Calculated properties

| Formula | Symmetry | Case | Functional | Remark | Result | experiment |
|---|---|---|---|---|---|---|
| KHS | R3m | Rb substituting for K, 1 in 12 | DFT (r2SCAN) | - | energy of substitution 0.05 eV | - |
| LaRhGe2 | Cmcm | (001) face, 8.7-Å-thick slab | DFT (r2SCAN) | - | surface energy σ 1.13 J m⁻² | - |
| Zr3Pd2Al | P4/mmm | (101) face, 11.7-Å-thick slab | hybrid DFT (HSE06) | doubtful: it includes the strain energy of another functional's geometry | surface energy σ 1.80 J m⁻² | - |
| BaBiSe3 | P-1 | point defect Te_Se (5-fold site), 1 in every 18 substituted | hybrid DFT (HSE06) | - | calculated width of the largest electronic gap close to EF 1.495 eV; calculated energy gap between occupied and unoccupied states 1.495 eV | undoped BaBiSe3 (orthorhombic BaBiSe3 type, P212121): band gap 0.9 eV (powder, 300 K, diffuse reflectance) |
| Ba2ScAgO4 | P4/mmm | point defect Ca_Sc, 1 in every 4 substituted | SevenNet-0+D3(BJ) (machine-learned potential) | - | energy of substitution 3.97 eV | - |
| LaCu2InO4 | P-3m1 | (11-20) surface, 3.6 Å film | HSE12s+SOC | - | IP 5.20 eV | - |
| CuBiS2 | R-3m | (11-20) face, 10.4-Å-thick slab | hybrid DFT (HSE06) | - | calculated bandgap energy 1.35 eV | bulk CuBiS2 (Pnma): band gap 1.65 eV |
| MgLaSn | P6_3/mmc | point defect Al_Sn, 1 in every 12 substituted | DFT (r2SCAN) | - | energy of substitution 1.26 eV | - |
| SrPd2Si2 | I4/mmm | (100) face, 8.5-Å-thick slab | r2SCAN+SOC | - | calculated bandgap energy 0.00 eV | - |
| LaCu2F6 | C2/m | (110) surface, 11.1 Å film | r2SCAN+D4 | - | surface energy σ 0.42 J m⁻² | - |
| CaAu6Ga2 | P-31m | - | mTASK | - | average DOS within approximately ±0.4 eV of the Fermi level 0.290 states/eV per atom | - |
| Rb3AlF6 | I4/m | - | DFT-PBEsol | - | calculated width of the largest electronic gap close to EF 6.329 eV; calculated energy gap between occupied and unoccupied states 6.329 eV | - |
| PtBr2I2 | Cmmm | - | HSE06+D3 | - | calculated width of the largest electronic gap close to EF 1.181 eV; calculated energy gap between occupied and unoccupied states 1.181 eV | - |
| Zn2GeSiAs4 | P1 | - | DFT (r2SCAN) | - | formation energy per atom -0.20 eV per atom | - |
| BaCaBiBr | R-3m | point defect Br_Bi^0, supercell size: 32 atoms, reference: pure elements | mBEEF | doubtful: it includes the strain energy of another functional's geometry | ΔEf 0.51 eV | - |
| K2TiWN4 | I-4 | - | PBEsol+DMFT | - | largest local d moment surviving at long times in the paramagnet 0.000 Bohr magnetons; largest instantaneous d-shell magnetic moment 1.354 Bohr magnetons | - |
| Ba3W2O9 | R-3c | point defect Ir_W, 1 in every 4 substituted | PBE0 | doubtful | calculated width of the largest electronic gap close to EF 3.318 eV | - |
| Al2SbBi | I-42d | (110) face, 8.8-Å-thick slab | sX-LDA | - | calculated lowest direct band-gap energy E_dir 1.338 eV | - |
| TaPd | P4/nmm | point defect Mo_Ta, 1 in every 16 substituted | hybrid DFT (HSE06) | - | energy of substitution 1.36 eV | - |
| SrNiCu2 | R3m | point defect V_Cu^0 (site 1 of 2), supercell size: 32 atoms, reference: pure elements | DFT (r2SCAN) | - | ΔEf 1.51 eV | - |
| CaNi4Au8 | C2/m | - | hybrid DFT (HSE06) | - | average DOS within approximately ±0.4 eV of the Fermi level 0.391 states/eV per atom | - |
| FeCo7Ni2 | P-1 | Au substituting for Co (next to 9 Co, 1 Fe and 2 Ni), 1 in 21 | DFT (r2SCAN) | - | average DOS within approximately ±0.4 eV of the Fermi level 0.848 states/eV per atom; electron spin polarization in an energy window around EF -69.57 %; net spin magnetisation per cell 49.23 Bohr magnetons; maximum spin magnetic moment on a single atom 3.010 Bohr magnetons | - |
| SnGeSb4Te8 | Pm | - | rVV10 | - | formation energy per atom -0.14 eV per atom | - |
| AgNCO | R-3 | point defect In_Ag, 1 in every 6 substituted | vdW-DF-cx | doubtful: it includes the strain energy of another functional's geometry | energy of substitution 0.09 eV | - |